We ran CHGNet 0.3.0 (machine-learned potential) on BiPd (space group P6<sub>3</sub>/mmc) (remark: without LO-TO splitting) and found that its ω<sub>max</sub>(Γ) is 121 cm⁻¹. We ran SevenNet-0 (machine-learned potential) on fluorite-type cobalt disilicide (space group Fm-3m) (-1% [111] uniaxial strain) and found that its atomic volume is 12.8 Å^3/atom. In experiments on unstrained CoSi2 (Fm-3m), the volume is 12.87 Å³/atom (diffraction). We ran LDA on ordered MoSe<sub>0.5</sub>Te<sub>1.5</sub> (space group P-6m2) ((0001) biaxial strain, ε = -1%) and found that its calculated lowest direct bandgap is 0.688 eV. When a sheet of WMoSe4 (-0.75% uniaxial strain in its plane, at right angles to a shortest lattice vector) is calculated with PBEsol, the lattice parameter a is 3.276 Å, the lattice parameter b is 5.625 Å, the mean NN distance is 2.515 Å, the vertical height h between the lowest and highest atoms is 3.347 Å, the distance from selenium to the closest atom in its first coordination shell is 2.514 Å and the d<sub>max</sub> from Se to its first coordination shell is 2.524 Å. When Bi<sub>2</sub>Pb<sub>2</sub>O<sub>5</sub> (space group P2<sub>1</sub>/c) is calculated with PBEsol, the orientationally averaged effective hole mass (harmonic average) is 1.258 m_0. We ran GFN1-xTB (tight binding) on GeBi<sub>4</sub>Te<sub>7</sub> (space group P-3m1) (shear strain of +4.5% between the [1-100] and [0001] directions) and found that its E(ε) − E(0) is 7.853 meV atom⁻¹ and its shear stress component is 2.056 GPa. We ran PBE on MnCaSe<sub>3</sub> (space group I4/m) (remark: not the ground state) and found that its E<sub>form</sub> is -0.90 eV per atom. We ran PBE on ordered AlP<sub>0.8</sub>As<sub>0.2</sub> (space group R3m) (using the Ga<sub>5</sub>P<sub>4</sub>As cell parameters) and found that its mean NN distance is 2.393 Å and its mean bond length between the Al site and its 4 nearest neighbours is 2.405 Å. We ran PBE0@PBE on WMoS4 (space group P-6m2) (+1% uniaxial strain along [1-100]) and found that its calculated lowest direct bandgap is 2.872 eV. In experiments on unstrained Mo0.5W0.5S2 (alloy, 2H, P63/mmc), the smallest direct gap is 1.94 eV (80 K, reflectance spectroscopy). When ZrSnSe4 (space group Cmmm) is calculated with r2SCAN, the E<sub>form</sub> is -0.83 eV per atom. When IrRuO<sub>4</sub> (space group P-42<sub>1</sub>m) ((110) biaxial strain, ε = +1.5%) is calculated with BLYP, the calculated VBM–CBM gap is 0.00 eV. When zirconium ditelluride (ZrTe<sub>2</sub>) (space group P-3m1) is calculated with PBE+D3(BJ), the atomic volume is 28.1 Å^3/atom. We ran PBEsol on Ge3Si (space group P-6m2) and found that its K<sub>0</sub> is 76 GPa. We ran LDA on ordered GeS<sub>0.25</sub>Se<sub>0.75</sub> (space group Pm) ((001) biaxial strain, ε = -1%) and found that its orientationally averaged effective hole mass (harmonic average) is 0.544 m_0, its E(ε) − E(0) is 1.576 meV atom⁻¹ and its average of the two in-plane principal stresses (tension taken as positive) is -1.224 GPa. We ran PBEsol on SnZnCdO<sub>4</sub> (space group Imma) (-1.5% [100] uniaxial strain) and found that its E(ε) − E(0) is 1.137 meV atom⁻¹ and its longitudinal stress in uniaxial tension (+) or compression (−) is -1.746 GPa. When AuMgNa<sub>4</sub> (space group I422) ((110) biaxial strain, ε = +1.5%) is calculated with PBE, the atomic volume is 29.8 Å^3/atom. We ran PBE on CdZn3S2Se2 (space group P3m1) (-3.6% biaxial strain in the (0001) plane, other dimensions held) (remark: doubtful) and found that its static relative permittivity is 9.9. We ran r2SCAN+rVV10 on PtVTe<sub>4</sub> (space group P2/m) (shear strain of +6.75% between the [100] and [010] directions) and found that its N(E) within ~0.2 eV of E<sub>F</sub> is 0.430 states/eV per atom, its electron spin polarization in an energy window around E<sub>F</sub> is 25.11 % and its max. atomic spin moment m<sub>s</sub> is 1.863 Bohr magnetons. We ran PBEsol on Sn<sub>3</sub>HfO<sub>8</sub> (space group P2/m) (using the HfTi<sub>3</sub>O<sub>8</sub> cell parameters) and found that its calculated lowest direct bandgap is 2.959 eV. When a nanosheet of tungsten ditelluride (WTe<sub>2</sub>) (strained +3% along both in-plane axes) is calculated with r2SCAN, the electron affinity χ is 4.16 eV. When MoIn<sub>2</sub>O<sub>6</sub> (space group P4<sub>2</sub>/mnm) is calculated with CHGNet 0.3.0 (machine-learned potential), the K<sub>0</sub> is 131 GPa. We ran r2SCAN+rVV10 on Au<sub>3</sub>AgO<sub>2</sub> (space group R-3m) and found that its C<sub>13</sub> is 82.05 GPa, its C<sub>33</sub> is 109.3 GPa, its C<sub>44</sub> is 2.60 GPa, its Poisson's ratio (Hill) is 0.463, its aggregate compressional wave velocity V<sub>P</sub> is 2.862 km/s and its polycrystalline transverse sound velocity is 0.753 km/s. When RuZrSr<sub>2</sub>O<sub>6</sub> (space group P4/mmm) is calculated with PET-OMat-S (machine-learned potential), the atomic volume is 13.6 Å^3/atom. We ran PET-OMAD-S+D3(BJ) (machine-learned potential) on ordered Cd<sub>0.75</sub>Hg<sub>0.25</sub>Te (space group P3m1) ((0001) biaxial strain, ε = -0.5%) and found that its E(ε) − E(0) is 0.365 meV atom⁻¹ and its average of the two in-plane principal stresses (tension taken as positive) is -0.357 GPa. When HgCdPCl (space group Pmm2) ((010) biaxial strain, ε = -1.2%) is calculated with PBE+D3(BJ) (remark: doubtful), the orientationally averaged effective hole mass (harmonic average) is 0.470 m_0. When cubic copper(I) sulfide is calculated with AM05, the E<sub>form</sub> is 0.00 eV per atom. In the lab, Cu2S (chalcocite, P21/c) shows a formation enthalpy of -79.5 kJ/mol (298.15 K). When Cu<sub>5</sub>Na<sub>3</sub>O<sub>4</sub> (space group Cm) is calculated with PBEsol, the mean first-shell distance ⟨R⟩ for the Na site is 2.294 Å. We ran PET-OMAD-S+D3(BJ) (machine-learned potential) on BiLi<sub>5</sub>O (space group F-43m) (under an applied pressure of 2 GPa) and found that its atomic volume is 14.8 Å^3/atom. We ran rVV10 on SnMgS<sub>2</sub> (space group P4/nmm) (under an applied pressure of 2 GPa) and found that its orientationally averaged effective hole mass (harmonic average) is 0.936 m_0. We ran GLLB-SC on Hf3ZrO8 (space group P-42m) (+1% biaxial strain in the (001) plane) and found that its electron band mass is 1.13 m_0. We ran LDA on ordered In<sub>0.5</sub>Ga<sub>0.5</sub>P<sub>0.5</sub>As<sub>0.5</sub> (space group R3m) (+2.4% biaxial strain in (0001), no Poisson relaxation) (remark: without LO-TO splitting) and found that its ω<sub>max</sub>(Γ) is 310 cm⁻¹. When ordered ZnGe<sub>0.5</sub>Si<sub>0.5</sub>N<sub>2</sub> (space group Pc) is calculated with PBEsol, the atomic volume is 10.8 Å^3/atom.